Calculated properties

rhombohedral Y2RuIr3(01-15) slab (space group R-3m, no. 166) | r²SCAN | work function Φ 3.84 eV
hexagonal TbNiP (space group P6_3/mmc, no. 194) | r²SCAN | B_0 135 GPa
hexagonal LaPt4Hg(0001) slab (space group P6_3mc, no. 186) | r²SCAN | surface energy per unit area 1.21 J/m^2
hexagonal Y3ZrTiSn3 (space group P-6c2, no. 188) | r²SCAN | crystallographic density D_x 6.25 g/cm^3 | formation energy ΔE_cp relative to the most competing phases 31 meV atom⁻¹ | E_coh per atom 4.78 eV/atom | N(E_F) 0.35 per eV per atom
tetragonal RuPdAlSi (space group P4/mmm, no. 123) | r²SCAN | calculated band-gap energy 0.00 eV
Mn11CoP23N (space group P1) | r²SCAN | volume per atom 13.4 A^3/atom
tetragonal Li2BaRuSi (space group P4/nmm, no. 129) | r²SCAN | G 15 GPa | elastic modulus 38 GPa
trigonal Sb9Te(0001) slab (space group P-3m1, no. 164) | r2SCAN+D4 | surface energy per unit area 0.17 J/m^2
MnCo3B4 (space group Pm) | r²SCAN | B_0 268 GPa
cubic AgAsO3 (space group F-43m, no. 216) | r²SCAN | volume per atom 11.3 A^3/atom; vs lab value: AgAsO3 (Pca21): volume = 13.57 Å³/atom (diffraction)
hexagonal MoBe2 (space group P6_3/mmc, no. 194) | r²SCAN | G 169 GPa | elastic modulus 398 GPa
monoclinic Ni2V4MoO15(001) slab (space group C2/m, no. 12) | HSE06, as a correction to r2SCAN+rVV10 | ionisation energy calculated with HSE06 7.56 eV | electron affinity χ calculated with HSE06 4.03 eV
Ruddlesden-Popper BaLa2Fe2O7 | r2SCAN+U | ΔH_f -2.89 eV/atom
tetragonal Nb2Se (space group P4/nmm, no. 129) | r²SCAN | ΔH_f -0.62 eV/atom
ScSbSe3 (space group P21/c) | r2SCAN+rVV10 | ΔH_f -1.07 eV/atom
rhombohedral Y3Pt4(10-10) slab (space group R-3, no. 148) | r²SCAN | work function Φ 3.28 eV
cubic La3Mg3HfTaO12 (space group Ia-3, no. 206) | r²SCAN | net spin moment 0.00 μB per atom
hexagonal Pt2Si3 (space group P6_3/mmc, no. 194), Sb as a dilute alloying solute | r²SCAN | enthalpy of dissolution per Sb atom 0.66 eV | enthalpy of solution of Sb at saturation 0.84 eV | Sb impurity relaxation volume Ω_rel 9.5 Å³ | enthalpy of solution at saturation relative to that from the pure element 0.18 eV
Zr6ON2 (space group Pnnm), (010) surface | r²SCAN | work function Φ 3.30 eV
triclinic CsCa2La2BiFe2TiO12 (space group P-1, no. 2) | r²SCAN | ΔH_f -2.71 eV/atom
Zn4PS2Br (space group I-4) | r²SCAN | volume per atom 21.2 A^3/atom
orthorhombic palladium monosilicide(011) slab | r²SCAN (remark: on (011), with the saddle 0.22 eV below the gas) | dissociative adsorption barrier of gas-phase H2S (r2SCAN) 0.00 eV
trigonal TiWCS2 (space group P3m1, no. 156) | HSE06 | calculated band-gap energy 0.58 eV
triclinic La3ThW6O24 (space group P1, no. 1), no spin | HSE06 | ΔH_f -2.68 eV/atom